Calculated properties

trigonal GaBPAs (P3m1) was studied in WC, where its theoretical bandgap equals 0.00 eV.
Within LDA, tausonite (strontium titanium oxide) ((001) biaxial strain, ε = +1%) is found to have a theoretical bandgap of 1.67 eV. As measured, unstrained SrTiO3 (Pm-3m) has a band gap of 3.2 eV (powder, photoelectrochemical photocurrent spectrum).
Within HSE06@PBE, NaNO2 (Imm2) (+1.6% uniaxial strain along [010], other dimensions held) is found to have a theoretical bandgap of 4.44 eV. Experiment gives unstrained NaNO2 (Imm2) an optical gap of 3.22 eV (77 K, optical absorption onset).
monoclinic In<sub>5</sub>Al<sub>3</sub>N<sub>8</sub> (C2/m) ((010) biaxial strain, ε = +0.5%) was studied in PBEsol, where its theoretical bandgap equals 1.11 eV.